K3BiAs6Se12 (P-3): theory against experiment

### Lattice constant c
| source | value | notes |
|---|---|---|
| DFT-r2SCAN | 7.891 Å | calculated |
| DFT-HSE06 | 8.054 Å | calculated |
| experiment | 7.652 Å | single crystal |

### Lattice constant a
| source | value | notes |
|---|---|---|
| DFT-HSE06 | 9.874 Å | calculated |
| DFT-r2SCAN | 9.842 Å | calculated |
| experiment | 9.748 Å | single crystal |